{"formula": "3R-MoS2", "sg": "R3m", "case": "sheet, 2 layers", "lab value": "MoS2 (2H monolayer, P63/mmc): ionisation energy 6.02 eV (monolayer, UPS)", "xc": "LDA", "remark": "doubtful", "VBM depth below vacuum [eV]": 5.5}